HSE06 gives Ca2H2ClBr (P4mm) (-1% biaxial strain in the (001) plane) a theoretical bandgap of 5.17 eV.

HSE06@PBE gives ordered In$_{0.5}$Al$_{0.5}$N (P3m1, trigonal) (uniaxial strain ε = +1% along [0001]) a theoretical bandgap of 1.96 eV. Experimentally, In0.5Al0.5N (alloy, wurtzite, P63mc) has an optical gap of 2.56 eV (film, sputtered on sapphire, degenerate n-type 10^20-10^21 cm-3, Burstein-Moss shifted).

PBEsol gives Sn3N4 (P31c) (-2.4% uniaxial strain along [1-100]) a theoretical bandgap of 0.37 eV. When unstrained Sn3N4 (γ, spinel, Fd-3m) is measured, the band gap is 1.55 eV.

PBE gives orthorhombic zinc silicon nitride a theoretical bandgap of 3.20 eV.

PBEsol gives PtNiSi2 (Pmc21) a theoretical bandgap of 0.00 eV.

HSE06@PBE gives In2Ga6TeSe7 (P3m1) (+1.8% shear strain between [1-100] and [0001]) a theoretical bandgap of 1.01 eV.

PBE predicts that ordered Ga$_{0.8}$Al$_{0.2}$P (Cm, monoclinic) has a theoretical bandgap of 1.66 eV.

PBE predicts that cesium aluminate (CsAlO$_2$) (Fd$\bar{3}$m, cubic) (+1% biaxial strain parallel to (001)) has a theoretical bandgap of 4.14 eV.

PBE gives cubic strontium titanate (Pm$\bar{3}$m, cubic) ([111] axis strained by +2.25%, remaining dimensions unchanged) a theoretical bandgap of 1.78 eV. In experiments on unstrained SrTiO3 (cubic perovskite, Pm-3m), the band gap is 3.2 eV.

PBE0@PBE gives cubic barium fluoride (Fm$\bar{3}$m, cubic) a theoretical bandgap of 9.43 eV. In the lab, it shows a band gap of 10.5 eV.

HSEsol gives LiSbSe2 (I41/amd) a theoretical bandgap of 0.00 eV.

r2SCAN predicts that Mo$_2$HfZrSi$_4$ (Pmm2, orthorhombic) has a theoretical bandgap of 0.00 eV.

MS2 gives MoZrC$_2$ (P4/mmm, tetragonal) (-1.5% biaxial strain parallel to (001)) a theoretical bandgap of 0.00 eV.

LAK predicts that Ti$_4$CN (P2/c, monoclinic) has a theoretical bandgap of 0.00 eV.

PBEsol gives dolomite-type SrB$_2$SnO$_6$ a theoretical bandgap of 3.52 eV.

r2SCAN+D3(BJ) predicts that sodium bismuth sulfide (NaBiS$_2$) (R$\bar{3}$m, rhombohedral) (+1.6% biaxial strain parallel to (0001)) has a theoretical bandgap of 1.67 eV. In the lab, NaBiS2 (alloy, Fm-3m) shows a band gap of 1.4 eV (nanostructure, optical absorption).

SCAN gives TiPt4Te6Se4 (P3m1) (+2.4% biaxial strain in the (0001) plane) a theoretical bandgap of 0.00 eV.

PBE+D3(BJ) gives Ca2Cu6P5 (I4/mmm) (+2% biaxial strain in the (001) plane, other dimensions held) a theoretical bandgap of 0.00 eV. Measurements on unstrained Ca2Cu6P5 (I4/mmm) find a band gap of 0 eV (a metal, no gap).

PBEsol gives V2GaN (P63/mmc) (-1% uniaxial strain along [0001]) a theoretical bandgap of 0.00 eV.

revTPSS predicts that AlGa$_2$P$_3$ (Cc, monoclinic) has a theoretical bandgap of 1.56 eV.

PBE0 predicts that FeAu$_2$ScO$_4$ (C2/m, monoclinic) (+0.5% biaxial strain parallel to (001)) has a theoretical bandgap of 2.09 eV.

HSE06 predicts that PZT 50/50 (Pb$_2$ZrTiO$_6$) (Amm2, orthorhombic) has a theoretical bandgap of 3.88 eV.

PBE0 gives ordered In$_{0.75}$Al$_{0.25}$As (Cm, monoclinic) a theoretical bandgap of 1.62 eV.

HSE06@PBE predicts that B$_5$AlSb$_6$ (Cm, monoclinic) has a theoretical bandgap of 0.67 eV.

HSE06@PBE gives BiTlBr$_4$ (Cmmm, orthorhombic) a theoretical bandgap of 1.84 eV.

AM05 predicts that zirconium germanate (ZrGeO$_4$) (I$\bar{4}$m2, tetragonal) (at a pressure of 6 GPa) has a theoretical bandgap of 3.25 eV.

HSE06@PBE gives boehmite (HAlO$_2$) (Cmc2$_1$, orthorhombic) ((010) plane strained biaxially by +1.6%, remaining dimensions unchanged) a theoretical bandgap of 7.04 eV.

PBE+D4 predicts that Ba$_4$P$_2$FCl (C2/m, monoclinic) (+0.5% biaxial strain parallel to (010)) has a theoretical bandgap of 1.36 eV.

revTPSS gives TiHfO$_2$S$_2$ (Cmmm, orthorhombic) (at a pressure of 16 GPa) a theoretical bandgap of 0.00 eV.

HSE06@PBE gives wurtzite zinc selenide (P6$_3$mc, hexagonal) (-1.5% biaxial strain parallel to (0001)) a theoretical bandgap of 2.42 eV. When unstrained ZnSe (wurtzite, P63mc) is measured, the band gap is 2.8 eV (300 K, direct).

revPBE predicts that BiAuAg$_2$ (F$\bar{4}$3m, cubic) has a theoretical bandgap of 0.00 eV.

PBE gives Co$_8$MoNbTa$_2$ (P3m1, trigonal) a theoretical bandgap of 0.00 eV.